When 2H-TaS2 (No. 194) is calculated with DFT-LDA, the volume per atom is 18.4 Å³/atom. In the lab, TaS2 (P63/mmc) shows a volume of 19.18 Å³/atom (diffraction).
When ZrTaC2 (No. 166) is calculated with DFT (PBE), the density of states N(E) averaged over approximately EF ± 0.2 eV is 0.293 states/eV per atom and the average vF is 7.149 10⁵ m/s.
When SnZnO2 (R-3m) is calculated with DFT (PBE), the ΔHf is -0.96 eV/atom.
We ran DFT (PBEsol) on HfTiN (No. 31) and found that its unit-cell edge length a is 3.118 angstrom, its lattice parameter b is 5.144 angstrom, its lattice parameter c is 5.068 angstrom, its crystal density is 9.819 g/cc, its average nearest-neighbor distance is 2.122 angstrom and its shortest Hf–X distance (X in the first shell) is 2.200 angstrom.
We ran DFT (PBEsol) on Mo7RuN8 (No. 164) (-1.5% (0001) biaxial strain) and found that its density of states N(E) averaged over approximately EF ± 0.4 eV is 0.461 states/eV per atom, its ΔE vs. the undeformed cell is 10.82 meV/atom and its ⟨σ∥⟩ (tension positive) is -11.61 GPa.
When α-LiAlO2 (R-3m) (at 3 GPa) is calculated with DFT (PBE), the CBM effective mass is 0.52 m_0.
When BN (F-43m) is calculated with LDA (VWN), the calculated smallest direct gap is 8.670 eV. In the lab, BN (hexagonal layered, P63/mmc) shows a smallest direct gap of 6.36 eV (film, 300 K, photocurrent excitation spectroscopy).
We ran SevenNet-l3i5 (machine-learned potential) on orthorhombic perovskite RbNbO3 (remark: without LO-TO splitting) and found that its highest phonon wavenumber at q = 0 (without LO–TO splitting) is 640 cm^-1.
When La2CrNiO6 (No. 225) is calculated with DFT-LDA, the density of states N(E) averaged over approximately EF ± 0.2 eV is 0.651 states/eV per atom, the spin polarization near the Fermi level is 99.45 % and the largest on-site spin moment is 1.790 μB.
When NbVS3Te (No. 156) is calculated with PBE+D3(BJ), the density of states N(E) averaged over approximately EF ± 0.2 eV is 0.585 states/eV per atom, the spin polarization near the Fermi level is 3.99 % and the largest on-site spin moment is 0.691 μB.
When AgZn (No. 123) (Cmmm starting structure) is calculated with revPBE+D3(BJ), the density of states N(E) averaged over approximately EF ± 0.2 eV is 0.235 states/eV per atom and the E − E(P4/mmm) is -6.57 meV/atom.
We ran PBE+D3(BJ) on HfSnSe4 (No. 12) and found that its calculated bandgap is 0.34 eV.
When SnSTe (No. 186) is calculated with PBE+D3(BJ), the crystal density is 5.992 g/cc, the average nearest-neighbor distance is 2.818 angstrom, the unit-cell edge length a is 3.559 angstrom, the lattice parameter c is 14.07 angstrom and the ⟨dNN⟩ (Sn site, 6-fold coordination) is 2.930 angstrom.
We ran rev-vdW-DF2 on ScGe2SbSe5 (No. 156) and found that its crystal density is 5.406 g/cc, its average nearest-neighbor distance is 2.744 angstrom, its unit-cell edge length a is 3.961 angstrom, its lattice parameter c is 15.98 angstrom and its Se-site bond distance averaged over the first neighbor shell is 2.826 angstrom.
We ran DFT (PBEsol) on Sr2FeCoO6 (No. 123) and found that its calculated bandgap is 0.00 eV.
We ran r2SCAN+D3(BJ) on Sc3Ga2AlN6 (No. 8) (under 16 GPa) and found that its CBM effective mass is 0.69 m_0.